Calculated properties

According to PBE+U, GdMoC2 (Pnma) has a mean atomic volume of 13 Å3/atom.

According to r²SCAN, strontium hafnium oxide (SrHfO3) (P4mm) (remark: doubtful) has a mean atomic volume of 14 Å3/atom.

At the GGA-PBEsol level, Ca5Cl2Br8 (P4/n) shows a mean atomic volume of 27 Å3/atom.

According to PBE+U, Pb2Mn2Si2O9 (C222_1) has a mean atomic volume of 14 Å3/atom.

According to GGA-PBE, erbium nickel boride (Er4Ni3B6) (R-3m) has a mean atomic volume of 14 Å3/atom.

When YNbO4 (C2/c) at ambient pressure is measured, the volume is 12.36 Å³/atom (diffraction). At the r²SCAN level, yttrium niobium oxide (YNbO4) (Cmmm) (at 6 GPa) shows a mean atomic volume of 13 Å3/atom.

In experiments on BaCl2 (Fm-3m), the volume is 32.95 Å³/atom (diffraction). According to PET-MAD-S 1.6+D3(BJ) (machine-learned potential), barium chloride (BaCl2) (P-3m1) has a mean atomic volume of 35 Å3/atom.

At the LDA level, Cd3In2SnO8 (Cm) shows a mean atomic volume of 14 Å3/atom.

At the PET-MAD-S 1.6 (machine-learned potential) level, tungsten molybdenum nitride (WMoN2) (C2/m) (+0.8% strain applied along the [010] axis) shows a mean atomic volume of 10 Å3/atom.

According to LDA, sodium cadmium selenide (Na2CdSe2) (Ibam) has a mean atomic volume of 24 Å3/atom.

At the GGA-PBEsol level, gallium aluminum phosphide (GaAl5P6) (Pm) shows a mean atomic volume of 20 Å3/atom.

According to MACE-MPA-0 (machine-learned potential), scandium copper indium oxide (ScCu3In2O6) (C2/m) (-2.25% strain applied along the [100] axis) has a mean atomic volume of 14 Å3/atom.

At the GGA-PBEsol level, Nb4CN3 (Pm-3m) shows a mean atomic volume of 11 Å3/atom.

According to LDA, magnesium zinc sulfide (MgZn2S3) (Imm2) has a mean atomic volume of 20 Å3/atom.

At the MACE-MPA-0 (machine-learned potential) level, Ga3AlB2N6 (Cm) shows a mean atomic volume of 9 Å3/atom.

At the PET-OMat-S (machine-learned potential) level, PdNi9Al2 (P4/mmm) shows a mean atomic volume of 11 Å3/atom.

At the GGA-PBE level, intermetallic MoSn2 (P6_222) (ε_biax = +1.6% in the (0001) plane) shows a mean atomic volume of 20 Å3/atom.

When unstrained NiFe (P4/mmm) is measured, the volume is 11.49 Å³/atom (diffraction). According to EAM (force field), L10 NiFe (P4/mmm) (+1% biaxial strain in the (001) plane) has a mean atomic volume of 10 Å3/atom.

At the GGA-PBE level, scandium indium gallium nitride (Sc2In3GaN6) (P4mm) (-1.2% strain applied along the [001] axis) shows a mean atomic volume of 12 Å3/atom.

In experiments on SiO2 (P42/mnm), the volume is 7.79 Å³/atom (diffraction). According to GGA-PBEsol, stishovite (SiO2) (P42/mnm) has a mean atomic volume of 8 Å3/atom.

According to PET-OMAD-S (machine-learned potential), yttrium gallium nitride (YGa4N5) (Immm) has a mean atomic volume of 11 Å3/atom.

According to GGA-PBEsol, Cs2GeCl3I3 (R3m) has a mean atomic volume of 37 Å3/atom.

According to GGA-PBEsol, vanadium iron carbide (VFeC) (P3m1) (-0.8% strain applied along the [0001] axis) has a mean atomic volume of 10 Å3/atom.

According to MACE-MPA-0 (machine-learned potential), titanium vanadium oxide (TiVO4) (I-4m2) (ε_biax = -3% in the (110) plane) has a mean atomic volume of 11 Å3/atom.